First-principles data

Measurements on WSe2 (P63/mmc) find a volume of 20.26 Å³/atom (diffraction).
Q: What does rVV10 give for 2H-WSe2?
A: The V/N is 21 Å³/atom.

Task: estimate the HSE06 result for ordered Si0.5Ge0.5 (P3m1).
Answer: theoretical minimum direct band gap 1.564 eV

Q: What does PBEsol give for L12 NiPt3 (Pm-3m)?
A: The lattice parameter along the a axis is 3.825 Å, the D_calc is 19.11 g/cm³ and the ⟨d_NN⟩ is 2.704 Å.

Task: estimate the SCAN result for ZrSiC2 (P6_3mc) (remark: doubtful: it includes the strain energy of another functional's geometry).
Answer: enthalpy of formation -0.1 eV per atom

Experimentally, SrMn2As2 (P-3m1) has an ordered moment of 3.6 μB (for Mn, give or take 0.2, at 5 K, by neutron diffraction, on a single crystal).
Task: estimate the BLYP result for SrMn2As2 (P-3m1).
Answer: maximum site-projected spin moment 3.922 μ_B

Task: estimate the PBE+D3 result for AlGa2B3N6 (P3m1).
Answer: DOS near E_F (about ±0.4 eV) 0.258 states/eV per atom

Task: estimate the rev-vdW-DF2 result for Ge4S2SeTe (Pm) (+1% uniaxial strain along [100]).
Answer: lattice parameter along the a axis 4.497 Å, b-axis lattice constant 3.853 Å, lattice constant c 10.97 Å, D_calc 4.902 g/cm³, ⟨d_NN⟩ 2.504 Å and distance from selenium to the closest atom in its first coordination shell 2.599 Å

As measured, TiN (Fm-3m) has a shear modulus of 192 GPa (cubic), a Young's modulus of 340 GPa, a C11 of 625 GPa (cubic) and a C12 of 165 GPa (cubic).
Task: estimate the PW91 result for osbornite (TiN).
Answer: DOS near E_F (about ±0.2 eV) 0.428 states/eV per atom, avg. Fermi velocity v_F 6.977 10⁵ m/s, Voigt–Reuss–Hill shear modulus 188.1 GPa, VRH Young's modulus 460.5 GPa, elastic stiffness constant C11 580.1 GPa and elastic stiffness constant C12 127.0 GPa

Task: estimate the PBE result for Ti2SrBaO6 (Fm-3m) (+1.12% shear strain between [001] and [110]).
Answer: ⟨d_NN⟩ 2.158 Å, distance from oxygen to the closest atom in its first coordination shell 1.995 Å and longest O–neighbour distance in the first coordination sphere 1.995 Å

In experiments on AlGa2N3 (alloy, P63mc), the band gap is 4.09 eV (film, photoluminescence peak).
Q: What does HSEsol give for AlGa2N3 (P3m1) (+1% biaxial strain in the (0001) plane)?
A: The theoretical electronic band gap is 3.5 eV.

Q: What does PBEsol give for TaSbO5 (Amm2) (-0.8% uniaxial strain along [010])?
A: The V/N is 14 Å³/atom.

Task: estimate the GLLB-SC result for ZnCd2MgTe4 (Pm) (at 4.5 GPa).
Answer: direction-averaged hole mass m_h (harmonic mean) 0.293 mₑ

In experiments on Sb2Te3 (R-3m), a = 4.25 Å and the density is 6.488 g/cm³.
Q: What does PBE+D3(BJ) give for Sb2Te3 (R-3m)?
A: The lattice parameter along the a axis is 4.274 Å, the lattice constant c is 29.82 Å, the D_calc is 6.614 g/cm³, the ⟨d_NN⟩ is 3.035 Å, the distance from tellurium to the closest atom in its first coordination shell is 3.006 Å and the longest Te–neighbour distance in the first coordination sphere is 3.150 Å.

Task: estimate the PBE result for Co25ZrY4 (Cmmm).
Answer: total magnetic moment per atom 1.2 μ_B/atom

Task: estimate the PBE+D3(BJ) result for Al2S3 (P-3m1).
Answer: frequency of the lowest Γ-point optical mode (negative values denote imaginary frequencies) -113.0 cm-1, average ε_∞ 6.350 and directionally averaged long-wavelength refractive index 2.520

Q: What does LDA+U give for ordered Zr0.25Ti0.75O2 (C222) (+1.5% biaxial strain in the (010) plane)?
A: The energy relative to the unstrained structure is 5.421 meV/atom and the average in-plane stress (σ_xx + σ_yy)/2 (tensile > 0) is 4.776 GPa.

Q: What does MACE-MPA-0+D3(BJ) (machine-learned potential) give for NaY2CuS4 (Cmcm) (-0.75% uniaxial strain along [001])?
A: The V/N is 21 Å³/atom.

Q: What does rev-vdW-DF2 give for MgSn5Se6 (P4mm)?
A: The theoretical electronic band gap is 0.0 eV.

Q: What does SevenNet-0+D3(BJ) (machine-learned potential) give for Sn2GeSe6 (P-31m) (at 3 GPa)?
A: The V/N is 23 Å³/atom.

Q: What does PBEsol give for L10 NiZn (P4/mmm) (remark: doubtful: it includes the strain energy of another functional's geometry)?
A: The enthalpy of formation is -0.3 eV per atom.

Q: What does HSE03 give for Mn2Y2O7 (Fd-3m)?
A: The theoretical electronic band gap is 2.6 eV.

Q: What does PBE+U give for NiRb4Si2O7 (P-1)?
A: The total magnetic moment per atom is 0.1 μ_B/atom.

Q: What does PBE give for Cu3PdN (Pm-3m) (+1.5% biaxial strain in the (110) plane)?
A: The V/N is 12 Å³/atom.

Q: What does PBE+D3(BJ) give for SnCsBr2I (Amm2) (-2% uniaxial strain along [001])?
A: The energy relative to the unstrained structure is 1.261 meV/atom and the uniaxial stress (+ tensile, − compressive) is -0.486 GPa.

Task: estimate the PET-MAD-S 1.6 (machine-learned potential) result for MgOsYSc (F-43m).
Answer: V/N 20 Å³/atom

Task: estimate the GFN1-xTB (tight binding) result for GeSi2C3 (P6_3mc) (-2.4% biaxial strain in the (11-20) plane).
Answer: direction-averaged hole mass m_h (harmonic mean) 1.601 mₑ, energy relative to the unstrained structure 18.10 meV/atom and average in-plane stress (σ_xx + σ_yy)/2 (tensile > 0) -10.64 GPa

Task: estimate the r2SCAN+D4 result for InB3N4 (P-43m).
Answer: K_0 283 GPa

Q: What does PBE give for NiPtZr2Si4 (Pm) (remark: doubtful: it includes the strain energy of another functional's geometry)?
A: The enthalpy of formation is -0.6 eV per atom.

Q: What does vdW-DF-cx give for In3GaAs2Sb2 (R3m) (+1% uniaxial strain along [11-20])?
A: The V/N is 31 Å³/atom.

Task: estimate the PET-OMAD-S (machine-learned potential) result for ordered Ta0.4Nb0.6P (R-3m).
Answer: elastic stiffness constant C44 110.5 GPa, ν_H 0.329, longitudinal sound velocity v_l (polycrystalline) 5.657 km/s, v_t (polycrystal) 2.857 km/s and θ_D from the mean sound velocity 378.6 K

Task: estimate the PBE result for SnZn2GeN4 (Pc) (at 5 GPa).
Answer: longest Ge–neighbour distance in the first coordination sphere 1.880 Å and dilatation ΔV/V -3.137 %

Q: What does LDA give for ordered Nb0.8Ta0.2N (R-3m)?
A: The DOS near E_F (about ±0.2 eV) is 0.454 states/eV per atom.